Computed values

## CuPd$_5$Y$_2$ [Pbam]
DFT (r2SCAN) results
resistivity times mean free path along worst axis: 24.9 ×10⁻¹⁶ Ω m²

## LuRbS$_2$ [R-3m]
r²SCAN+rVV10 shifted to the HSE06 gap results
onset of direct absorption at 1 per μm: 4.12 eV
calculated onset above band gap: 0.90 eV
onset of direct absorption at 10 per μm: 4.16 eV
direct absorption at 589 nm: 0.00 per μm
efficiency of an ideal solar cell 0.5 μm thick by direct absorption: 0.0 %

## InKTe$_2$ [I4/mcm]
r²SCAN+rVV10 results
mean Bader basin volume (K): 21.7 Å³
mean Bader basin volume (In): 22.7 Å³
mean Bader basin volume (Te): 45.6 Å³

## MgHfRh2 [Fm-3m]
DFT (r2SCAN) results
mean Bader basin volume (Mg): 5.2 Å³
mean Bader basin volume (Hf): 12.9 Å³
mean Bader basin volume (Rh): 22.6 Å³

## Ba$_2$PtSi [P2$_1$/m]
DFT (r2SCAN) results
unscreened plasma energy of free electrons: 1.89 eV
least unscreened plasma energy over polarisations: 1.10 eV
lowest plasmon: 8.83 eV
sunlight absorbed by an opaque piece: 57 %
daylight through a 10 nm film: 39 %
width of hyperbolic range: 0.00 eV

## HfZn8 [I4/mmm]
DFT (r2SCAN) results
reflectance (450 nm): 65 %
reflectance (550 nm): 63 %
reflectance (633 nm): 64 %
reflectance (650 nm): 65 %

## CaCd$_3$F$_{12}$Tl$_4$ [Im-3m]
DFT (r2SCAN) results
distance to the next valence band: 0.32 eV

## CaFeN$_4$Ta$_2$ [Cmcm]
DFT (r2SCAN) results
resistivity times mean free path along worst axis: 176 ×10⁻¹⁶ Ω m²

## O$_{13}$Pb$_4$Sb$_2$Zr$_2$ [Imm2], Mössbauer signal from 121Sb nuclei
DFT (r2SCAN) results
isomer shift against InSb (Sb): 8.41 mm/s
quadrupole coupling (Sb): -3.44 mm/s
field gradient Vzz (Sb): 7.84 ×10²¹ V/m²
field gradient's asymmetry (Sb): 0.16

## LiCu₂BP₂O₈(OH)₂ [C2/c]
r²SCAN+U results
volume: 9.7 Å³ per atom
measured: volume 9.64 Å³/atom (296 K, diffraction)

## Au$_2$LaPd$_4$ [I4/mmm]
DFT (r2SCAN) results
elastic constant (C11): 175 GPa
elastic constant (C12): 142 GPa
elastic constant (C13): 106 GPa
elastic constant (C33): 198 GPa
elastic constant (C44): 33.8 GPa
elastic constant (C66): 52.2 GPa

## NbPt$_8$Ta$_2$ [C2/m]
DFT (r2SCAN) results
resistivity times mean free path along worst axis: 39.2 ×10⁻¹⁶ Ω m²

## HoPaN2Se [I4mm]
DFT (r2SCAN) results
electron density of states mass: 1.5 m_e
effective density of conduction states at 300 K: 4.6e+19 per cm³
distance to the next conduction band: 0.18 eV
hole mass: 0.70 m_e
hole density of states mass: 1.8 m_e
effective density of valence states at 300 K: 5.8e+19 per cm³

## C12H14N2NiO4 [C2/c]
r²SCAN+rVV10 results
distance to the next valence band of its spin: 0.02 eV

## KLiS [P4/nmm]
hybrid DFT (HSE06) results
calculated least direct gap: 4.20 eV
calculated band gap with spin-orbit coupling: 4.13 eV

## CuFeS4 [P2/m]
DFT (r2SCAN) results
states at the Fermi level per eV per atom of its element (Cu 3d): 0.47
states at the Fermi level per eV per atom of its element (Fe 3d): 0.71
states at the Fermi level per eV per atom of its element (S 3p): 0.24

## Nb$_4$Pd$_2$Ta$_5$ [C2/m]
DFT (r2SCAN) results
width of hyperbolic range: 0.00 eV
mean interband ε2 from 800 to 2500 nm: 68

## AlNi$_6$Sc$_{12}$ [Im-3]
DFT (r2SCAN) results
electrons outside the atoms per formula unit: 0.98

## In$_4$MgNi$_2$Y [Amm2]
DFT (r2SCAN) results
electrons per atom (filled shells, Y 4d): 2.2
band centre from the Fermi level (filled shells, Y 4d): -2.36 eV
electrons per atom (filled shells, Ni 3d): 9.0
band centre from the Fermi level (filled shells, Ni 3d): -1.70 eV
electrons per atom (filled shells, In 5s): 1.1
band centre from the Fermi level (filled shells, In 5s): -5.99 eV

## SrV4O9 [P4/n]
r²SCAN+U results
elastic constant (C16): -24.3 GPa

## As$_4$CuH$_{10}$O$_{16}$ [P-1]
r²SCAN+rVV10 results
gap slope with pressure: -52.7 meV/GPa
calculated gap slope with log volume: 1.84 eV
calculated least direct gap slope with log volume: 1.75 eV
hydrostatic bulk modulus: 34.9 GPa

## Cu$_3$O$_4$Y [Pm-3n]
DFT (r2SCAN) results
elastic constant (C11): 294 GPa
elastic constant (C12): 120 GPa
elastic constant (C44): 36.7 GPa

## Au$_3$Pt$_2$Sr$_8$ [Cmmm]
DFT (r2SCAN) results
absorption of a small sphere in water (400 to 700 nm): 43 μm²/μm³
absorption of a small sphere in water (700 to 1350 nm): 6.5 μm²/μm³

## I$_2$NiTe [P2$_1$/m]
r²SCAN+U+rVV10 shifted to the HSE06 gap results
refractive index at 589 nm (along b): 2.75
refractive index at 589 nm (at 10° from a): 3.33
refractive index at 589 nm (at 22° from c): 4.02

## As$_3$Ca$_2$Rh$_4$Sc [P-4m2]
DFT (r2SCAN) results
wavelength (dip in reflectance): 740 nm
reflectance (dip in reflectance): 43 %

## FeMnSnTi [F-43m]
DFT (r2SCAN) results
states at the Fermi level per eV per atom of its element (Ti 3d): 0.43
states at the Fermi level per eV per atom of its element (Mn 3d): 0.36
states at the Fermi level per eV per atom of its element (Fe 3d): 0.56
states at the Fermi level per eV per atom of its element (Sn 5s): 0.018
states at the Fermi level per eV per atom of its element (Sn 5p): 0.12

## AuBa [Pnma]
DFT (r2SCAN) results
shear modulus: 12.8 GPa
Young's modulus: 34.1 GPa
Poisson ratio: 0.33
density: 8.29 g/cm³
hydrostatic bulk modulus: 33.4 GPa
universal anisotropy index: 0.83

## PTeZr [Immm]
DFT (r2SCAN) results
states at the Fermi level per eV per atom of its element (Zr 4d): 0.085
states at the Fermi level per eV per atom of its element (P 3p): 0.049
states at the Fermi level per eV per atom of its element (Te 5s): 0.001
states at the Fermi level per eV per atom of its element (Te 5p): 0.087

## Bi$_2$MgMnO$_6$ [P2$_1$/c]
r²SCAN+U results
electrons per atom (filled shells, O 2p): 5.1
band centre from the valence band top (filled shells, O 2p): -3.14 eV

## Nb2Co2GaBi [I-42d]
DFT (r2SCAN) results
mean electron mass: 1.40 electron masses

## AlCa$_2$Ir$_2$Sn$_3$ [Cm]
DFT (r2SCAN) results
plasma frequency: 4.14 eV
rms Fermi velocity: 5.86 ×10⁵ m/s
resistivity times mean free path: 17.7 ×10⁻¹⁶ Ω m²
lowest plasma frequency: 3.47 eV
highest plasma frequency: 5.03 eV
resistivity times mean free path along best axis: 12.7 ×10⁻¹⁶ Ω m²

## La$_2$Ni$_3$P$_4$Pd [P-4m2]
DFT (r2SCAN) results
colour CIELAB (L*): 73
colour CIELAB (a*): 4
colour CIELAB (b*): 0.00
colour CIELAB (C*): 4